## CuPtO2 (Pmna)
r²SCAN+U results
volume: 11.8 Å³/atom

## Co5Fe2 (R-3m)
DFT (r2SCAN) results
volume: 11.2 Å³/atom

## NiRuS4 (P21/c)
DFT (r2SCAN) results
volume: 15.1 Å³/atom

## Sr4AuN (I41/a)
DFT (r2SCAN) results
volume: 33.4 Å³/atom

## B2ScW (P2/c)
DFT (r2SCAN) results
volume: 11.2 Å³/atom

## SrAgGa3 (Cmcm)
DFT (r2SCAN) results
volume: 21.3 Å³/atom

## RbSb (P212121)
r²SCAN+rVV10 results
volume: 41.9 Å³/atom
experiment: volume 42.17 Å³/atom (diffraction)

## Br4Cl2Cs2Np (C2/m)
r²SCAN+U results
volume: 36.8 Å³/atom

## As2BaInK2 (Pmc21)
r²SCAN+rVV10 results
volume: 32.0 Å³/atom

## F4PbRb2 (Pbam)
DFT (r2SCAN) results
volume: 21.4 Å³/atom

## Ag3O12Pd4Y (Im-3)
DFT (r2SCAN) results
volume: 11.3 Å³/atom

## TiIBr2 (Amm2)
r²SCAN+U+rVV10 results
volume: 32.2 Å³/atom

## Th2Tl (I4/mcm)
DFT (r2SCAN) results
volume: 31.2 Å³/atom

## OPYZn (P4/nmm)
DFT (r2SCAN) results
volume: 16.3 Å³/atom

## AcO6OsSr (P-31c)
DFT (r2SCAN) results
volume: 15.5 Å³/atom

## Ag5In (R32)
DFT (r2SCAN) results
volume: 17.9 Å³/atom